Computed values

- Sr3Pd20Si6 (space group No. 225): DFT-r2SCAN ΔEf -0.70 eV per atom
- LaNiCuGe2 (space group P4/nmm): DFT-r2SCAN ΔEf -0.67 eV per atom
- PbS3O10 (space group No. 60): DFT-r2SCAN ΔEf -1.36 eV per atom
- Ni6IrCu (space group No. 123): DFT-r2SCAN ΔEf 0.02 eV per atom
- CaMo6Te6 (space group No. 174): r2SCAN+rVV10 ΔEf -0.49 eV per atom
- Na2Ca3Cl8 (space group No. 12): r2SCAN+rVV10 ΔEf -2.57 eV per atom
- ZrNb3Co8 (space group P3m1): DFT-r2SCAN ΔEf -0.09 eV per atom
- Rh2IrZn8 (space group Immm): DFT-r2SCAN ΔEf -0.31 eV per atom
- CaCu3MnRu3O12 (space group No. 148): r2SCAN+U ΔEf -1.45 eV per atom
- C10H10Br2O2 (space group No. 9): r2SCAN+rVV10 ΔEf -0.15 eV per atom
- MgHfRh2Ga2 (space group No. 164): DFT-r2SCAN ΔEf -0.65 eV per atom
- C13H12ClNO (space group No. 4): r2SCAN+rVV10 ΔEf -0.18 eV per atom
- Hf2VPtN (space group P4/mmm): DFT-r2SCAN ΔEf -1.26 eV per atom
- Y4Zr (space group No. 87): DFT-r2SCAN ΔEf 0.14 eV per atom
- CeIrGe (space group No. 62): DFT-r2SCAN ΔEf -0.93 eV per atom
- Rb2NpSe3 (space group No. 12): r2SCAN+rVV10 ΔEf -1.61 eV per atom
- Ba4AgInI2 (space group No. 10): r2SCAN+rVV10 ΔEf -0.96 eV per atom
- orthorhombic zinc chloride: r2SCAN+rVV10 ΔEf -1.42 eV per atom; vs lab value: formation enthalpy -415.1 kJ/mol (at 298 K)
- HfRhPtZn (space group No. 119): DFT-r2SCAN ΔEf -0.94 eV per atom
- Tl2CeNp2S6 (space group C2/m): r2SCAN+rVV10 ΔEf -1.63 eV per atom
- NiPd14In (space group No. 38): DFT-r2SCAN ΔEf -0.09 eV per atom
- Bi2MnBr8 (space group No. 12): r2SCAN+U+rVV10 ΔEf -0.91 eV per atom
- ordered NiTe0.5S0.5 (space group No. 122): DFT-r2SCAN ΔEf -0.26 eV per atom
- Ba5Y8Ni4O21 (space group No. 87): r2SCAN+U ΔEf -3.13 eV per atom